Li2CdGeS4 in Pmn21 was studied in HSE06+D3, where its computed band gap equals 3.6 eV. Experimentally, Li2CdGeS4 (Pmn21) has an optical gap of 3.15 eV (powder, direct, diffuse reflectance).

In₂AsTe₃ in Immm, orthorhombic was studied in r2SCAN+rVV10, where its computed band gap equals 0.0 eV.

Within HSE06, CsNdZnTe₃ in Cmcm, orthorhombic (remark: 4f levels left out) is found to have a computed band gap of 2.0 eV.

Within HSE06, Sr₃PbO₄ in Pmn2₁, orthorhombic is found to have a computed band gap of 3.4 eV.

TiVGaC in P6₃mc, hexagonal was studied in r2SCAN, where its computed band gap equals 0.0 eV.

Within r2SCAN+rVV10, cubic Mg₃Sb₂ is found to have a computed band gap of 1.6 eV. In the lab, Mg3Sb2 (P-3m1) shows a band gap of 0.82 eV (0 K).

Pd₅Si in C2/m, monoclinic was studied in r2SCAN, where its computed band gap equals 0.0 eV.

LaLuO₃ in Pnma, orthorhombic was studied in r2SCAN+rVV10, where its computed band gap equals 4.7 eV. When it is measured, the optical gap is 5.6 eV (at an unstated temperature, on a single crystal).